S3Se2Zn5 (space group #8), neutral antisite S on the Se sublattice (site 1 of 2), calculated in a cell of 30 atoms | PBE | mean outward shift of the defect site's first shell of neighbours: -0.090 Å | largest shift of a host atom: 0.105 Å
(110)-oriented LiMgPtSn surface (space group #216), film thickness 6.8 Å | SevenNet-l3i5 (machine-learned potential) | surface energy: 0.62 J/m2
(11-20)-oriented RbS2Y surface (space group #166), film thickness 6.1 Å | HSE06@PBE | computed smallest direct gap: 3.042 eV
CdCl2-type NiCl2 (space group R-3m) | CHGNet 0.3.0+D3(BJ) (machine-learned potential) | volume: 18.2 Å³/atom; vs measured: volume = 20.31 Å³/atom (diffraction)
MgZnO2, (110) film, about 8 Å thick ({100} on the underlying cubic axes), with Ge for the outermost Zn | PBEsol | mean distance to the nearest neighbour: 2.092 Å | height between the outermost atoms: 7.300 Å | distance from a replaced site to the nearest atom of the rest of the film: 2.179 Å
GaInSe2, neutral antisite In on the Ga sublattice in a sheet, calculated in a cell of 48 atoms | PBEsol (remark: doubtful) | ionization energy: 5.31 eV
alpha-ditantalum carbide (space group #164), W atom occupying a Ta lattice site, 1 of 18 replaced | PBEsol | lattice constant a: 3.093 Å | lattice constant c: 4.911 Å | mean distance from the doped site to its 3 nearest neighbours: 2.140 Å | change in volume per atom: -0.527 %
Ge2Pd3Pt3Si (space group #174) | PET-OMat-S (machine-learned potential) | volume: 15.5 Å³/atom
(100)-oriented O5TiW surface (space group #31), film thickness 9.4 Å | PET-MAD-S 1.6 (machine-learned potential) | surface energy: 0.81 J/m2
In2GaAl2N5 (space group R3m), neutral In-on-Al antisite (site 1 of 2), 30-atom cell | PBEsol | mean outward shift of the defect site's first shell of neighbours: 0.205 Å | largest shift of a host atom: 0.220 Å
(110)-oriented FeSbV surface (space group #216), film thickness 8.1 Å | PBEsol (remark: doubtful) | surface energy: 2.12 J/m2
(001)-oriented N2NbTi surface (space group #141), film thickness 4.3 Å | PBEsol | work function: 2.96 eV